| Crystal | Symmetry | System | Method | Result | experimental value |
|---|---|---|---|---|---|
| cubic Laves phase LaNi2 | - | - | MACE-MPA-0 (machine-learned potential) | mean atomic volume 16.6 Å3/atom | volume 16.56 Å³/atom (diffraction) |
| AlTaO4 | F-43m | on the lattice of AlVO4 | HSE06 | calculated band gap 6.56 eV | - |
| MgHf3N4 | Pm-3m | +2.4% shear strain between [001] and [110] | PET-OMAD-S (machine-learned potential) | E_strain 3.160 meV atom⁻¹; tangential stress 3.833 GPa | - |
| NbSe2Br2 | C2/m | on the lattice of NbSe2I2 | r2SCAN+D3(BJ) | lowest zone-center optical phonon frequency (negative if imaginary) 41.45 cm-1 | - |